formula, space group, system, experiment, theory, remark, enthalpy of formation [eV per atom]
Ag₄Cu, #12, -, -, PET-OMat-S (machine-learned potential), -, 0.04
Sr2CuGaO3S, P4/nmm, -, -, PBEsol, -, -2.07
ordered Hf₀.₅Ti₀.₅Te, #189, -, -, r2SCAN, -, -0.73
SrY₄Pt₄, #12, -, -, PBEsol, -, -1.00
RaCd₂P₂, #139, -, -, HSE06, -, -0.57
NiPdF₁₀, #2, -, -, rev-vdW-DF2, -, -1.07
YAG (Y3Al5O12), Ia-3d, -, "formation enthalpy = -7177 kJ/mol (298 K, calorimetry)", TM, doubtful: it includes the strain energy of another functional's geometry, -3.40
Sc₃BiTe₂, #71, -, -, r2SCAN+SOC, doubtful: it includes the strain energy of another functional's geometry, -1.14
V₃CrPt₁₂, #229, -, -, SCAN+rVV10, doubtful: it includes the strain energy of another functional's geometry, -0.59
Pd3Au2Al, Cmmm, -, -, OFR2, doubtful: it includes the strain energy of another functional's geometry, -0.45
La₂OSe₂, #36, -, -, SevenNet-0 (machine-learned potential), -, -2.57
Fe4Co, Fmmm, -, -, HSE06, doubtful: it includes the strain energy of another functional's geometry, -0.11
TaMoB, #63, -, -, r2SCAN, -, -0.60
Fe₄PdNi₅, #47, -, -, BEEF-vdW, -, -0.05
CaFe₃O₄, #221, -, -, RPA@r2SCAN, -, -1.76
AgRh₃Ni₃Pt₂, #8, -, -, MS-B86bl, doubtful: it includes the strain energy of another functional's geometry, 0.09
Ti6Rh7Al16, Fm-3m, -, -, r2SCAN+rVV10, -, -0.79
Bi₂OSF₂, #26, -, -, r2SCAN, -, -1.62
Ni₈Cu, #139, -, -, SevenNet-l3i5 (machine-learned potential), -, 0.00
Pd₅SnSe₂, #139, "sheet, 1 monolayer", -, MACE-MPA-0 (machine-learned potential), doubtful: it includes the strain energy of another functional's geometry, -0.38
Sr₅Ta₄O₁₅, #164, -, -, MACE-MPA-0 (machine-learned potential), -, -3.19
LiAg₃ZrSe₄, #215, -, -, r2SCAN, -, -0.81
Ga₃B₂P₃Sb₂, #160, -, -, r2SCAN+SOC, -, -0.03
TaNb₂W₂Mo, #65, -, -, PET-OMat-S (machine-learned potential), -, -0.05
Rb₂PdH₄, #139, -, -, AM05, doubtful: it includes the strain energy of another functional's geometry, -0.35
ordered Sr₀.₅Ca₁.₅CuSb, #115, -, -, HSE06, -, -0.61
TiTaMoAl, #99, -, -, HSE06, doubtful: it includes the strain energy of another functional's geometry, -0.34
Al4Co4Ni4CuAg3, Immm, -, -, PBEsol, -, -0.12
YRhPO, #129, -, -, MS-B86bl, doubtful: it includes the strain energy of another functional's geometry, -2.04
TaPd₃, #11, -, "TaPd3 (I4/mmm): formation enthalpy = -144.4 kJ/mol, or -0.3742 eV/atom (direct synthesis calorimetry at 1473 K)", HSE06, doubtful: it includes the strain energy of another functional's geometry, -0.62
D024 TiPt₃, #194, -, -, r2SCAN, -, -0.92
ordered Na₀.₅Li₀.₅BeAs, #164, -, -, PBEsol, -, -0.41